Task: estimate the r²SCAN result for GaCuSi2P4 (I-42m, no. 121).
Answer: volume 18 Å3/atom

Experiment gives AgTe0.5S1.5 (Cc) a volume of 22.90 Å³/atom (diffraction).
Task: estimate the r²SCANh result for ordered AgTe0.5S1.5 (Cc, no. 9).
Answer: volume 24 Å3/atom

Task: estimate the r²SCAN result for KYS2O8 (C2, no. 5).
Answer: volume 14 Å3/atom

Q: What does r²SCAN+rVV10 give for B4Se3S3I2 (P63/m) (no spin)?
A: The volume is 26 Å3/atom.

Q: What does r²SCAN+rVV10 give for PbCr2S4 (P2/m)?
A: The volume is 21 Å3/atom.

In the lab, LaNiO3 (R-3c) shows a volume of 11.25 Å³/atom (diffraction).
Task: estimate the r²SCAN+rVV10 result for LaNiO3 (R-3c).
Answer: volume 11 Å3/atom

Q: What does r²SCAN give for Li4SnS4 (C2/c)?
A: The volume is 19 Å3/atom.

Q: What does HSE give for Ba3In2P4 (C2/c)?
A: The volume is 30 Å3/atom.

In experiments on Li2GeO3 (Cmc21), the volume is 10.66 Å³/atom (diffraction).
Task: estimate the r²SCAN result for Li2GeO3 (C2/m).
Answer: volume 8 Å3/atom

When TiLi2O3 (C2/c) is measured, the volume is 8.86 Å³/atom (diffraction).
Task: estimate the GGA-PBE result for TiLi2O3 (Cmcm, no. 63).
Answer: volume 11 Å3/atom

Task: estimate the r²SCAN result for AuPt5O8 (P-4m2, no. 115).
Answer: volume 13 Å3/atom

Task: estimate the r²SCAN+U result for Cs3Ni2As3O10 (P1, no. 1).
Answer: volume 19 Å3/atom

Q: What does r²SCAN+rVV10 give for Cu2Zn3(SO4)2(OH)6·4H2O (P-1)?
A: The volume is 9 Å3/atom.

Q: What does r²SCAN+rVV10 give for Ag5SbSe4 (Cmc21, no. 36)?
A: The volume is 23 Å3/atom.

Experimentally, TaTl3S4 (I-43m) has a volume of 28.20 Å³/atom (diffraction).
Q: What does r²SCAN+rVV10 give for TaTl3S4 (P-43m, no. 215)?
A: The volume is 56 Å3/atom.

Task: estimate the HSEsol result for Be2SrP2 (I4/mcm, no. 140).
Answer: volume 19 Å3/atom

Q: What does r²SCAN+rVV10 give for RaBr2 (Fm-3m, no. 225)?
A: The volume is 40 Å3/atom.

Q: What does r²SCAN give for Tl2Cd2Te3 (C2/m)?
A: The volume is 36 Å3/atom.

Q: What does HSE give for Cs2PtF6 (Fm-3m)?
A: The volume is 22 Å3/atom.

Experimentally, HgBaO2 (P6322) has a volume of 20.59 Å³/atom (diffraction).
Q: What does r²SCAN give for HgBaO2 (P-6m2, no. 187)?
A: The volume is 23 Å3/atom.

Q: What does r²SCAN give for Li2PdCuH6 (Fm-3m)?
A: The volume is 8 Å3/atom.

Q: What does GGA-PBE give for Re6PdAl3 (P4/mmm)?
A: The volume is 15 Å3/atom.

Task: estimate the r²SCAN+rVV10 result for SrZnB4 (Cmmm).
Answer: volume 11 Å3/atom

Q: What does r²SCAN give for Al3AgTe5 (C2, no. 5)?
A: The volume is 32 Å3/atom.